ordered PtSe$_{1.5}$Te$_{0.5}$ (P3m1), two-dimensional crystal, 1-layer slab by PBE+D3(BJ) (remark: doubtful) => electron affinity 4.92 eV
rhombohedral Sb$_{2}$Se$_{3}$, two-dimensional crystal, 1-layer slab by rev-vdW-DF2 => electron affinity 5.02 eV; vs experiment: Sb2Se3 (Pnma): electron affinity = 4.15 eV
LaTaO$_{4}$ (C2/c), (0 1 0) face, 17.1-Å-thick slab by LDA => electron affinity 3.51 eV
BiTeI (P6$_{3}$mc), two-dimensional crystal, 2L by PBE0@PBE (remark: doubtful) => electron affinity 3.50 eV
beta-Ge$_{3}$N$_{4}$ (P6$_{3}$/m), (0001) face, 7.7-Å-thick slab by HSE06@PBE => electron affinity 4.73 eV
ordered In$_{0.5}$Al$_{0.5}$N (Cm), (0 1 0) face, 8.3-Å-thick slab by PBEsol => electron affinity 4.32 eV
ordered Ga$_{0.75}$Al$_{0.25}$As (Cm), (0 1 0) face, 4.0-Å-thick slab by PBE => electron affinity 3.56 eV
Si3N4, (0001) film, about 7 Å thick, with P for the outermost N by PBEsol => electron affinity 4.37 eV
CdHgSe2 (P3m1), (11-20) surface, 6.5 Å film by PBEsol => electron affinity 4.30 eV
ordered Sn$_{0.5}$Si$_{0.5}$O$_{2}$ (Cmmm), (0 1 0) face, 12.9-Å-thick slab by PBEsol => electron affinity 5.82 eV
GaBN$_{2}$ (P3m1), (11$\bar{2}$0) face, 4.3-Å-thick slab by LDA => electron affinity 4.08 eV
Rb4HCl3 (P4/mmm), (110) surface, 6.5 Å film by PBE+D3(BJ) => electron affinity 0.83 eV
ordered Ge$_{0.5}$Si$_{0.5}$O$_{2}$ (C222$_{1}$), (1 1 0) face, 5.0-Å-thick slab by PBE => electron affinity 4.10 eV
HfO$_{2}$, (100)-oriented film, with a thickness of about 8 Å by PBEsol => electron affinity 3.17 eV
GaAl$_{2}$P$_{3}$ (P3m1), (11$\bar{2}$0) face, 9.7-Å-thick slab by PBEsol => electron affinity 4.70 eV
Na$_{2}$ZnHfO$_{4}$ (C2/m), (0 1 0) face, 7.8-Å-thick slab by HSE06@PBE => electron affinity 2.21 eV
BiSb$_{5}$Te$_{9}$ (Cm), two-dimensional crystal, 2L by vdW-DF-cx => electron affinity 4.37 eV
ordered In$_{0.5}$Ga$_{0.5}$S (P6$_{3}$mc), two-dimensional crystal, 1-layer slab by r²SCAN+D4 (remark: doubtful) => electron affinity 4.39 eV
zinc-blende TiC (F-43m), (110) surface, 8.3 Å film by r²SCAN => electron affinity 3.27 eV
CaC$_{2}$-I, (1 1 0) face, 10.8-Å-thick slab by PBEsol+D3 => electron affinity 3.57 eV
GeZrO$_{4}$ (Cmmm), (0 1 0) face, 6.7-Å-thick slab by r²SCAN => electron affinity 5.45 eV
AlSb, (1 1 0) face, 13.1-Å-thick slab by RPBE => electron affinity 4.10 eV; vs experiment: electron affinity = 3.6 eV (single crystal, (110) face, 300 K)
Bi3SbS3Te3 (Cm), (010) surface, 4.2 Å film by PBE => electron affinity 3.12 eV
CuPt-ordered In$_{0.5}$Ga$_{0.5}$P (R3m), (11$\bar{2}$0) face, 8.0-Å-thick slab by HSE06@PBE => electron affinity 3.68 eV
TiSn$_{3}$S$_{7}$Se, neutral tin vacancy (next to 5 S and 1 Se) in a sheet, 36 atoms/cell by HSE03 (remark: doubtful) => electron affinity 5.45 eV
RuGeS (Pmn21), (100) surface, 7.4 Å film by WC => electron affinity 4.53 eV
Cs$_{3}$BrI$_{2}$ (Cmmm), (1 0 0) face, 9.4-Å-thick slab by PBE0@PBE => electron affinity 0.89 eV
HfGeO$_{4}$ (Cmmm), (1 0 0) face, 6.5-Å-thick slab by PBE => electron affinity 6.43 eV
Bi$_{2}$InSbTe$_{6}$ (Pm), two-dimensional crystal, 2L by PBEsol+D3(BJ) (remark: doubtful) => electron affinity 5.05 eV
ordered Cd$_{0.5}$Hg$_{0.5}$S, (11$\bar{2}$0)-oriented film, film thickness ~8 Å, {110}-oriented with respect to the parent cubic axes by LAK => electron affinity 4.58 eV
alpha-GeSe, two-dimensional crystal, 3L by LDA => electron affinity 3.91 eV; vs experiment: GeSe (Pnma): electron affinity = 4.27 eV (ionisation energy less the band gap)
BiSb$_{3}$Se$_{6}$, two-dimensional crystal by HSE03 => electron affinity 4.83 eV